DFT results

Task: estimate the mBEEF result for CaLa2In (space group P4/mmm).
Answer: cell volume per atom 34.4 Å³ per atom

Q: What does optB88-vdW give for HfSeTe (space group P3m1, trigonal) (P = 4.5 GPa)?
A: The cell volume per atom is 25.8 Å³ per atom.

Experiment gives HfGeO4 (I41/a) a volume of 10.34 Å³/atom (diffraction).
Task: estimate the mBEEF result for hafnium germanate (space group I4₁/amd, tetragonal).
Answer: cell volume per atom 11.5 Å³ per atom

Task: estimate the vdW-DF3-opt1 result for CaBaSb (space group P4/nmm, tetragonal).
Answer: cell volume per atom 35.6 Å³ per atom